Mg3SeTe2 (#186) by GLLB-SC => hole effective mass mh* harmonically averaged over directions 0.718 mₑ
PtRuGeSi (#31) by MACE-MPA-0 (machine-learned potential) (remark: doubtful: it relaxed to a cell whose proportions differ from the given one's by over 8%) => formation energy per atom -0.56 eV atom⁻¹
orthorhombic Cu2GeSe3 (Imm2), -0.5% biaxial strain in the (001) plane by r2SCAN => mean atomic volume 21.5 A^3/atom [experiment: unstrained Cu2GeSe3 (Cc): volume = 21.48 Å³/atom (293 K, diffraction)]
Mg2CdZnSe4 (#6), uniaxial strain ∥ [100]: +2% by PBE0@PBE => theoretical lowest direct bandgap 3.019 eV